lead tellurite (1 0 0) surface (I4mm), atoms: as cut by band alignment in G0W0 (on r²SCAN's bands) -> IP (G0W0) 6.43 eV, electron affinity from one-shot GW 3.45 eV
BaPtGe3 (I4mm) by DFT (PBE) -> volume 22 Å^3/atom; vs experiment: volume 21.31 Å³/atom (293 K, diffraction)
La3Mg3Ni2Al (10-10) surface (P-62m), spin polarization neglected by DFT (r2SCAN) -> WF 2.6 eV
Sc in Cu at 500 °C and −0.8 GPa by LDA (remark: positive pressure is hydrostatic tension) -> vacancy-impurity binding energy E_B 0.311 eV, Ω_rel of the solute 8.56 Å³, pre-exponential frequency factor 5.98 THz, log₁₀ D_solute (cm²/s) -14.35
ReAl2 (I4/mmm) by DFT (r2SCAN) -> volume 14 Å^3/atom
Rh grown at 0.05 ML/s on Rh(100) held at 600 K by DFT (PBE) -> adatom diffusion barrier on a flat terrace 0.912 eV, barrier for diffusion down a step 1.21 eV
half-Heusler TiPtSn (1 1 0) surface by r²SCAN+rVV10 -> surface energy γ 2.1 J/m2
SrBe2N2 (I4/mcm) by hybrid DFT (HSE06) -> calculated smallest direct gap 3.25 eV
PbSn(BO3)2 (R-3) by r²SCAN+rVV10 -> hole effective mass in the heaviest direction 2.36 m_0, splitting between the top two valence bands at the VBM 1.06 eV, closest approach in energy of the next band to the lowest conduction band in the vicinity of the CBM 1.53 eV, minimum VB1–VB2 splitting over states near the VBM 0.70 eV
CaTiCl6 (P312), (0001) surface by band alignment in G0W0 (on r²SCAN's bands) -> IP (G0W0) 9.50 eV, depth of the G0W0 conduction band minimum below the vacuum level at the most stable surface 4.91 eV
Ni4SnGe3 (Pmn21) by DFT (r2SCAN) -> crystal density 8.40 g/cm^3, cohesive energy per atom 4.42 eV per atom, Fermi-level density of states 0.292 per eV per atom
glaserite-type K3NaCr2O8 by DFT (r2SCAN) -> ε_∞ (r2SCAN) 2.71